Within DFT (r2SCAN), Pt2PdSi [C2/m] is found to have a density of 14.80 g/cm³, an energy above competing phases of 76 meV/atom, a cohesive energy of 5.56 eV/atom and a states at Fermi level of 0.16 per eV per atom.

Within Boltzmann equation in r2SCAN+rVV10, with Si's mass set to 72.6, InSiS3 [P-31m] (temperature: 300, mass of: Si, mass: 72.6) is found to have a mean lattice thermal conductivity at 300 K by the Boltzmann equation in r2SCAN, with one element's mass changed of 5.67 W/(m K), a lattice thermal conductivity in its best direction at 300 K by the Boltzmann equation in r2SCAN, with one element's mass changed of 7.56 W/(m K), a lattice thermal conductivity in its worst direction at 300 K by the Boltzmann equation in r2SCAN, with one element's mass changed of 1.90 W/(m K), a ratio of the best direction's lattice thermal conductivity to the worst's at 300 K by the Boltzmann equation in r2SCAN, with one element's mass changed of 3.98, a mean lattice thermal conductivity with one isotope of each element at 300 K by the Boltzmann equation in r2SCAN, with one element's mass changed of 5.69 W/(m K) and a mean width of the phonons, as a share of their frequency, at 300 K by the Boltzmann equation in r2SCAN, with one element's mass changed of 2.06 %.

Li5Ga6 [Cmmm] was studied in DFT (r2SCAN), where its volume equals 16 Å³/atom.

Within rev-vdW-DF2, Sc3Te4 [R3m] is found to have a formation energy of -1.2 eV/atom.

Within r2SCAN+rVV10, ZnInON [Pca21] is found to have a density of 6.44 g/cm³, an energy above competing phases of 33 meV/atom and a cohesive energy of 3.87 eV/atom.

The (021) face of BaAg3Al5 [Cmcm] was studied in DFT (PBEsol), where its work function equals 3.5 eV.

Cu2Al2SeS3 [C2] was studied in DFT (r2SCAN), where its electronic permittivity by r2SCAN equals 6.23.

InGaAl2O6 [C2/c] was studied in hybrid DFT (HSE06), where its formation energy equals -2.4 eV/atom.

ilmenite-type ZnSiO3 [R-3] was studied in DFT (r2SCAN), where its volume equals 9 Å³/atom. In the lab, ZnSiO3 (C2/c) shows a volume of 11.05 Å³/atom (diffraction).

NiTaO3 [P-1] was studied in r2SCAN+U, where its density equals 7.73 g/cm³ and its energy above competing phases equals 288 meV/atom.

The (0001) surface of SrCa2P2 [P-3m1] was studied in DFT (r2SCAN), where its surface energy equals 0.6 J/m2.

Cu2SnSe2S [Cc] was studied in DFT (r2SCAN), where its magnetic moment equals 0.0 μB/atom.

Within BSE on r2SCAN, Na2[B(OH)4]Cl [P4/nmm] is found to have a linear dichroism of the O K edge of 0.65 Mb and a depth of the O K edge's first peak under the conduction band by the Bethe-Salpeter equation of 2.3 eV.

LaNi4Cu [P-6m2] was studied in time-dependent r2SCAN, where its main peak of electron energy loss by TDDFT equals 29.0 eV.

Within r2SCAN+rVV10, AgPtAsS2 [Cmc21] is found to have a magnetic moment of 0.0 μB/atom.

BaAg(SO4)2 [C2/m] was studied in DFT (r2SCAN), where its volume equals 15 Å³/atom.

Within r2SCAN+rVV10, wolframite-type InNbO4 is found to have a volume of 12 Å³/atom. Experimentally, it has a volume of 11.96 Å³/atom (diffraction).

ScInTe3 [Cmc21] was studied in HSEsol, where its calculated least direct gap equals 1.29 eV, its calculated band gap with spin-orbit coupling equals 0.84 eV, its density equals 5.52 g/cm³ and its energy above competing phases equals 16 meV/atom.

Within a thermal average over PBEsol's bands (fitted to HSE06's, with spin-orbit coupling), SrSn3S4 [R3m] (carriers: holes) is found to have a holes' conductivity mass on HSE06's bands of 0.343 mₑ.

KScSi2O6 [C2/c] was studied in DFT (r2SCAN), where its bulk modulus equals 120 GPa.

Ta4Nb4Ru [I4/mmm] was studied in DFT (r2SCAN), where its phonon-limited resistivity at 300 K along the best direction in r2SCAN equals 16.42 μΩ cm, its ratio of the highest to the lowest resistivity by direction in r2SCAN equals 2.11, its phonon-limited resistivity at 77 K by Ziman's formula in r2SCAN equals 3.96 μΩ cm, its rise of the phonon-limited resistivity with temperature at 300 K in r2SCAN equals 0.361 % per K, its Drude lifetime of the electrons at 300 K in r2SCAN equals 6.1 fs and its plasma energy in r2SCAN equals 5.65 eV.

Within DFT (r2SCAN), the (21-30) face of HfTa2 [P63/mmc] is found to have a surface energy of 2.3 J/m2.

Ag2SnSe2S [Cmc21] was studied in hybrid DFT (HSE06), where its calculated least direct gap equals 0.88 eV.

AgAlGeO4 [R3c] was studied in DFT (r2SCAN), where its magnetic moment equals 0.0 μB/atom.

The (100) face of Ca4Bi3 [I-43d] was studied in DFT (r2SCAN), where its surface energy equals 0.5 J/m2.

CdInAsS [Pmn21] was studied in MPB, on r2SCAN with the gap of HSE06, where its shortest wavelength at which a waveguide's dispersion is anomalous equals 1790 nm.

Within DFT (r2SCAN), Cs6Ni5F16 [Cmce] is found to have a density of 4.82 g/cm³, an energy above competing phases of 2 meV/atom and a cohesive energy of 4.15 eV/atom.

ZnAl4As4S [R3m] was studied in hybrid DFT (HSE06), where its lattice thermal conductivity in its best direction at 300 K by the Boltzmann equation in HSE06 equals 21.55 W/(m K).

Ca2Sb2S5 [P21/c] was studied in AMSET (on r2SCAN's bands), where its mobility of electrons in the photodiode equals 38.9 cm²/(V s) and its mobility of holes in the photodiode equals 38.5 cm²/(V s).

Within DFT (r2SCAN), the (010) face of pyroxene-type BiGaO3 is found to have an ionization potential of 4.9 eV.

Within DFT (r2SCAN), CrMnSi2 [P21] is found to have a magnetic moment of 0.7 μB/atom.

Within DFT (r2SCAN), SrZrSi2O7 [P21/c] is found to have a magnetic moment of 0.0 μB/atom.